{"formula": "Sn₅GeSi₄C₂", "sg": "Cm, monoclinic", "case": "+2% (001) biaxial strain, out-of-plane dimension fixed", "xc": "HSE06", "E_strained − E_unstrained [meV atom⁻¹]": 10.82, "average in-plane normal stress (+ tensile, − compressive) [GPa]": 3.813}
{"formula": "Pd₂AuIn", "sg": "P4/mmm, tetragonal", "xc": "HSE06", "electronic DOS in a window of about ±0.2 eV centered on the Fermi energy [states/eV per atom]": 0.162, "average Fermi velocity [10⁵ m/s]": 7.310}
{"formula": "TaS₄", "sg": "P4/mcc, tetragonal", "xc": "WC", "electronic DOS in a window of about ±0.2 eV centered on the Fermi energy [states/eV per atom]": 0.235}
{"formula": "VCu₃", "sg": "Pm3̄m, cubic", "xc": "rVV10", "cell volume per atom [Å³/atom]": 13.1}
{"formula": "ordered RbCl₀.₂₅Br₀.₇₅", "sg": "Pm3̄m, cubic", "xc": "HSE06", "lowest zone-centre optic mode frequency (negative when imaginary) [cm⁻¹]": 34.05}
{"formula": "Nb2CuSn", "sg": "P4/mmm", "xc": "PBEsol", "cell volume per atom [Å³/atom]": 16.7}
{"formula": "TiSeTe", "sg": "P3̄m1, trigonal", "xc": "rVV10", "D_calc [g/cm3]": 5.506, "average nearest-neighbour interatomic distance [Å]": 2.651, "cell length a [Å]": 3.693, "cell parameter along the c axis [Å]": 12.99, "mean Ti-site bond distance (CN = 6) [Å]": 2.694, "experimental value": "TiSeTe (CdI2 type, P-3m1): density 5.79 g/cm³ (X-ray diffraction)"}
{"formula": "Hf₃S₄Se₂", "sg": "Cm, monoclinic", "xc": "rVV10", "calculated E_g [eV]": 0.80}
{"formula": "Na2CdGeSeS3", "sg": "Cm", "xc": "LDA", "remark": "doubtful: it includes the strain energy of another functional's geometry", "E_f [eV/atom]": -0.80}
{"formula": "W₂MoSi₆", "sg": "Fmmm, orthorhombic", "xc": "LDA (VWN)", "electronic DOS in a window of about ±0.2 eV centered on the Fermi energy [states/eV per atom]": 0.080}
{"formula": "AuInS₂", "sg": "Pmn2₁, orthorhombic", "xc": "PET-OMAD-S (machine-learned potential)", "E_f [eV/atom]": -0.25}
{"formula": "SrNbSbO₆", "sg": "Cm, monoclinic", "xc": "r2SCAN", "calculated E_g [eV]": 3.52}
{"formula": "CdIn₂SiAs₂P₂", "sg": "Fmm2, orthorhombic", "xc": "r2SCAN+rVV10", "reciprocal of the direction-averaged inverse hole effective mass [m_0]": 0.216, "energy relative to the composition-weighted average of CdIn₂SiAs₄ and CdIn₂SiP₄ in their I4̄2m forms [meV atom⁻¹]": 5.732}
{"formula": "ordered ScGa₀.₅Al₀.₅", "sg": "Fm3̄m, cubic", "xc": "MACE-MPA-0 (machine-learned potential)", "lowest zone-centre optic mode frequency (negative when imaginary) [cm⁻¹]": 148.5}
{"formula": "Ti3Al", "sg": "I4/mmm", "xc": "HSE06", "cell volume per atom [Å³/atom]": 16.6, "experimental value": "Ti3Al (P63/mmc): volume 16.72 Å³/atom (300 K, diffraction)"}
{"formula": "Al3P2As", "sg": "I-4m2", "case": "+1% biaxial strain in the (110) plane", "xc": "GFN1-xTB (tight binding)", "E_strained − E_unstrained [meV atom⁻¹]": 1.240, "average in-plane normal stress (+ tensile, − compressive) [GPa]": 0.909}
{"formula": "Mo₂SSeTe₂", "sg": "R3m, rhombohedral", "case": "under biaxial strain of -1.2% in the (0001) plane", "xc": "r2SCAN+rVV10", "E_strained − E_unstrained [meV atom⁻¹]": 3.962, "average in-plane normal stress (+ tensile, − compressive) [GPa]": -2.440}
{"formula": "Sb₄Se₄Br₃Cl", "sg": "Cm, monoclinic", "xc": "r2SCAN+D3(BJ)-ATM", "E_f [eV/atom]": -0.55}
{"formula": "In₃Sn₂", "sg": "P3̄m1, trigonal", "xc": "LDA", "elastic stiffness c33 [GPa]": 58.52, "elastic stiffness c44 [GPa]": 12.42, "Poisson's ratio ν_H in the Hill approximation": 0.441, "aggregate compressional wave velocity V_P [km/s]": 2.810, "S-wave velocity of the polycrystalline material [km/s]": 0.910, "Debye temperature (elastic) [K]": 102.2}
{"formula": "Rb₂SeSO₅", "sg": "P1, triclinic", "xc": "HSE06", "remark": "without LO-TO splitting", "maximum zone-center phonon frequency (no LO-TO splitting) [cm⁻¹]": 1142}
{"formula": "AlNbO₄ (aluminum orthoniobate)", "sg": "Cmmm, orthorhombic", "xc": "r2SCAN", "D_calc [g/cm3]": 4.932, "average nearest-neighbour interatomic distance [Å]": 1.939, "cell length a [Å]": 6.380, "length of lattice vector b [Å]": 6.499, "cell parameter along the c axis [Å]": 2.986, "minimum Al–neighbor distance d_min [Å]": 1.931}
{"formula": "CoPt₂NiAl₄", "sg": "Cmmm, orthorhombic", "xc": "HSE06", "electronic DOS in a window of about ±0.2 eV centered on the Fermi energy [states/eV per atom]": 0.280}
{"formula": "NiB₄", "sg": "R3̄m, rhombohedral", "case": "under biaxial strain of -2% in the (0001) plane", "xc": "PBEsol", "cell volume per atom [Å³/atom]": 7.0}
{"formula": "La₄O", "sg": "Pm3̄m, cubic", "xc": "PET-OMat-S (machine-learned potential)", "remark": "without LO-TO splitting", "maximum zone-center phonon frequency (no LO-TO splitting) [cm⁻¹]": 254}
{"formula": "InAlGa₂Sb₄", "sg": "Amm2, orthorhombic", "xc": "LDA", "bulk elastic modulus [GPa]": 53}
{"formula": "FeGe2", "sg": "Fmmm", "xc": "PBEsol", "D_calc [g/cm3]": 8.101, "average nearest-neighbour interatomic distance [Å]": 2.486, "cell length a [Å]": 4.872, "length of lattice vector b [Å]": 8.219, "cell parameter along the c axis [Å]": 8.235, "mean Ge-site bond distance (CN = 15) [Å]": 2.865, "experimental value": "FeGe2 (tetragonal, I4/mcm): density 7.7 g/cm³"}
{"formula": "K₂MgTe₂", "sg": "Ibam, orthorhombic", "case": "with the lattice vectors of K₂CdTe₂", "xc": "HSE06", "calculated smallest valence-to-conduction band gap at the same k-point [eV]": 3.282}
{"formula": "Na2CdZrO4", "sg": "I-4", "xc": "optB86b-vdW", "remark": "doubtful", "reciprocal of the direction-averaged inverse hole effective mass [m_0]": 2.366}
{"formula": "NbMo₄Pt₂Rh", "sg": "P4̄m2, tetragonal", "xc": "HSE06", "calculated E_g [eV]": 0.00}
{"formula": "Cu₂ZrAs₂", "sg": "P3̄m1, trigonal", "xc": "HSE12", "lowest zone-centre optic mode frequency (negative when imaginary) [cm⁻¹]": 87.61}
{"formula": "ZrMoSe₃Te", "sg": "P3m1, trigonal", "xc": "r2SCAN+rVV10", "electronic DOS in a window of about ±0.2 eV centered on the Fermi energy [states/eV per atom]": 0.332}
{"formula": "Au₂Sb", "sg": "P6₃/mmc, hexagonal", "xc": "PBEsol", "intrinsic resistivity at 300 K [micro-ohm cm]": 14.6}